formula, symmetry, system, lab value, theory, remark, result
hexagonal Ga2Gd, P6/mmm, -, volume 21.30 Å³/atom (diffraction), GGA-PBEsol, -, volume 21 Å³ per atom
L21 Co2FeGe, -, -, -, r²SCAN, -, largest spin moment on one atom 3.143 μB; Poisson's ratio (Hill average) 0.291; longitudinal speed of sound in a polycrystal 6.277 km/s; transverse speed of sound in a polycrystal 3.407 km/s; elastic Debye temperature 500.1 K
orthorhombic PbSnPt10, Pmmm, 1 + 1 superlattice, -, HSE06, -, density of states within about 0.4 eV of the Fermi level 0.623 states/eV per atom
tetragonal ordered ScPtPdZn0.5Cd0.5, P-4m2, 1 + 1 superlattice, -, MACE-MPA-0 (machine-learned potential), -, energy of formation -0.9 eV per atom
chalcopyrite ZnSiSb2, -, -, -, HSE06, -, density 5.081 g/cm³; mean distance to the nearest neighbour 2.602 Å; lattice constant a 6.075 Å; lattice constant c 11.94 Å; mean distance from Sb to its 4 nearest neighbours 2.615 Å
TaFe2Ni2Zn, Imm2, 1 + 1 superlattice, -, GGA-PBEsol, -, calculated band gap 0.0 eV
hexagonal NiPtCo, P-6m2, -, -, GGA-PBEsol, -, lattice constant a 4.043 Å; lattice constant c 2.586 Å; density 14.19 g/cm³; mean distance to the nearest neighbour 2.418 Å; mean distance from Co to its 11 nearest neighbours 2.562 Å
tetragonal AlCoGe, P4/nmm, -, -, SOGGA11, -, net moment 0.1 μB per atom
IrSeF, P3m1, -, -, rev-vdW-DF2, -, volume 17 Å³ per atom
orthorhombic ordered PbSbO2I0.5Cl0.5, Amm2, -, -, B1WC, -, calculated band gap 2.8 eV
SnNi2Te2, -, "ultrathin sheet, two layers, turned 180°, Te over Sn", -, HSE06+D3(BJ), -, calculated band gap 0.0 eV
K2ZrTiO6, P2/m, 2 + 2 superlattice, -, HSE06, -, mean electron mass 1.64 electron masses
hexagonal IrRu3, P63/mmc, -, -, rev-vdW-DF2, -, density of states within about 0.4 eV of the Fermi level 0.864 states/eV per atom
tetragonal Pd3TaMg2, P4/mmm, -, -, r²SCAN, -, energy of formation -0.5 eV per atom
orthorhombic CoPt2Mo, Cmcm, -, -, GGA-PBEsol, -, energy of formation -0.2 eV per atom
Hg4SrBiAs, R3m, 1 + 1 superlattice, -, r²SCAN, -, volume 28 Å³ per atom
rhombohedral Ga2ZnCuZr2Hf2, R3m, 4 + 4 superlattice, -, GGA-PBEsol, -, density of states within about 0.4 eV of the Fermi level 0.670 states/eV per atom
monoclinic ordered ZrTe0.5Se0.5, P21/c, 2 + 2 superlattice, -, GGA-PBEsol, -, energy of formation -1.2 eV per atom
post-perovskite magnesium metagermanate, Cmcm, -, "MgGeO3 (Pbca): optical gap 5.68 eV (polycrystal, 295 K, diffuse reflectance)", LDA, -, calculated band gap 3.0 eV
cubic FeCrGe2, Fm-3m, -, -, MACE-MPA-0 (machine-learned potential), -, shear modulus (Hill average) 15.25 GPa; Young's modulus (Hill average) 42.98 GPa; elastic constant C11 122.0 GPa; elastic constant C12 56.85 GPa; elastic constant C44 8.67 GPa; highest zone-centre vibration of the computed cell 149.1 cm⁻¹
rhombohedral SmLiSe2, R-3m, -, -, HSE06, "doubtful: the run may have ended in a false, metastable or unconverged electronic or spin state", calculated band gap 0.0 eV
orthorhombic MgSiAsP, I212121, 1 + 1 superlattice, -, HSE06, -, mean distance from As to its 4 nearest neighbours 2.471 Å
Ba2Au2GaSn, Pmc21, 1 + 1 superlattice, -, HSE06, -, calculated band gap 0.0 eV
tetragonal Bi2InCu2Ag, P-4m2, -, -, r2SCAN-L, -, volume 23 Å³ per atom
tetragonal SnInNb6, P-4m2, 2 + 2 superlattice, -, TM, doubtful: it includes the strain energy of another functional's geometry, energy of formation -0.2 eV per atom
Ni3Sn, P63/mmc, -, volume 12.89 Å³/atom (diffraction), SCAN+rVV10, -, volume 12 Å³ per atom
cubic Co2Nb, Fd-3m, -, -, GGA-PBEsol, -, density of states within about 0.4 eV of the Fermi level 1.510 states/eV per atom
cubic CoNb3, Pm-3n, -, -, GGA-PBEsol, -, volume 16 Å³ per atom
tetragonal ordered CeSeBr0.5Cl0.5, P-4m2, 1 + 1 superlattice, -, BEEF-vdW, -, density of states within about 0.4 eV of the Fermi level 1.553 states/eV per atom; spin polarisation near the Fermi level 97.08 %; largest spin moment on one atom 0.992 μB
orthorhombic Au2InSb, Amm2, -, -, r²SCAN, -, density of states within about 0.4 eV of the Fermi level 0.367 states/eV per atom
GaAlO2, R-3m, -, -, r²SCAN, -, volume 10 Å³ per atom
Hf2Sc4CuAu, Pmmm, 1 + 1 superlattice, -, rSCAN, -, density of states within about 0.4 eV of the Fermi level 1.083 states/eV per atom